DFT results

formula & symmetry & case & theory & remark & result & experimental value \\
\hline
orthorhombic Cd₃SSe₂ & Imm2 & (100) facet, 4.3 Å thick film & DFT-PBE & - & IP 5.8 eV & - \\
Al₄C₂Si & - & slab cut parallel to the (11-20) plane, thickness t ≈ 7 Å (ordered-cell indices) & DFT-PBE & - & lattice parameter a 6.157 Å; unit-cell parameter b 9.368 Å; mean distance to the closest neighbouring atom 2.037 Å; thickness t measured between outermost atomic centres 6.381 Å & - \\
trigonal PtS₂ (platinum disulfide) & P-3m1 & 2D sheet, 1 ML & DFT (LDA) & doubtful & harmonic average of the effective mass of holes over crystal directions 0.695 m₀ & - \\
monoclinic TiTaSi₄ & C2/m & (100) facet, 20.4 Å thick film & DFT-PBEsol & - & density of electronic states g(E) within roughly 0.2 eV on either side of the Fermi level 0.532 states/eV per atom & - \\
CuInSSe & Cc & - & MACE-MPA-0+D3(BJ) (machine-learned potential) & - & lowest optical-branch frequency at the BZ center (negative for an imaginary mode) 59.33 cm⁻¹ & - \\
3C-silicon carbide & - & (110) facet, 6.2 Å film with H-terminated surfaces & DFT (LDA) & doubtful: it includes the strain energy of another functional's geometry & surface formation energy with respect to the bulk and H₂ molecules -0.189 J/m^2 & - \\
NaScHgCd & P4mm & (110) surface, 7.4 Å film & revPBE & - & density of electronic states g(E) within roughly 0.2 eV on either side of the Fermi level 0.917 states/eV per atom & - \\
alpha-quartz silica & - & - & non-SCC DFTB (tight binding) & - & volume 12 Å3/atom & volume 12.56 Å³/atom (diffraction) \\
hexagonal TaMoS₂Te₂ & P-6m2 & neutral Te-site vacancy (V_Te), pure-element reservoirs, 24-atom supercell & DFT (r2SCAN) & doubtful: it includes the strain energy of another functional's geometry & energy of formation 0.3 eV & - \\
tetragonal TiSi₂C₃ & I-4m2 & - & DFT-PBE & - & lattice parameter a 3.165 Å; c-axis lattice parameter 13.67 Å & - \\
orthorhombic TaW & Cmmm & (100) facet, 4.8 Å thick film & AM05 & - & work function Φ 3.7 eV & - \\
monoclinic gallium(III) selenide & - & (010) facet, 11.7 Å thick film & DFT (LDA) & - & IP 5.5 eV & - \\
monoclinic ordered Ge₀.₅Si₂.₅N₄ & Pm & neutral Si-site vacancy (V_Si) (site 4 of 5), pure-element reservoirs, 28-atom supercell & RPBE+D3 & doubtful: it includes the strain energy of another functional's geometry & energy of formation 10.9 eV & - \\
HfNi4As2 & - & (001) film, about 8 Å thick (on the ordered crystal's own axes), with Co for the outermost Ni & revPBE & - & theoretical E_gap 0.0 eV & - \\
monoclinic ZnWO₄ (zinc tungstate) & P2/c & N substituting for O (N_O) (2-fold site), 1 out of 16 & r2SCAN+rVV10 & - & total spin moment m_s of the cell 1 Bohr magnetons; maximum site-projected spin moment 0.560 Bohr magnetons & - \\
orthorhombic TiTaSi₂ & Immm & Zr substituting for Ti (Zr_Ti), 1 out of 8 & MACE-MPA-0 (machine-learned potential) & - & substitution energy E_sub 0.1 eV & - \\
CaPbTi2O6 & Pmm2 & - & DFT (r2SCAN) & - & theoretical E_gap 2.8 eV & - \\
rhombohedral NaYF₄ (sodium yttrium fluoride) & R-3m & - & HSE06@PBE & - & theoretical largest eigenvalue gap in the neighborhood of the Fermi level 8.896 eV; theoretical HOMO-LUMO energy gap ΔE_HL 8.896 eV & - \\
orthorhombic CaYPS & Pmmm & neutral Ca-site vacancy (V_Ca), 32-atom supercell, -1.6% in-plane biaxial strain, (100)-oriented in the ordered crystal's frame & DFT-PBEsol & - & average outward displacement of the defect's nearest neighbors 0.014 Å; displacement d_max of the most displaced host atom 0.050 Å & - \\
hexagonal Ti₂Ga & P6₃/mmc & - & DFT (LDA) & - & density of electronic states g(E) within roughly 0.4 eV on either side of the Fermi level 1.073 states/eV per atom & - \\
orthorhombic ordered Sn₀.₅Si₀.₅O₂ & Cmmm & - & DFT-PBEsol & - & harmonic average of the effective mass of holes over crystal directions 1.337 m₀ & - \\
Ga3Al2P2As3 & R3m & (11-20) surface, 6.0 Å film & PBE+D3 & - & theoretical E_gap 0.4 eV & - \\
trigonal Mo₂SSe₂Te & P3m1 & neutral Mo antisite on the Se site (Mo_Se) (site 1 of 2), pure-element reservoirs, 24-atom supercell & DFT (LDA) & doubtful: it includes the strain energy of another functional's geometry & energy of formation 4.8 eV & - \\
HfZrO4 & Pmmn & - & GLLB-SC & - & theoretical E_gap 7.4 eV & - \\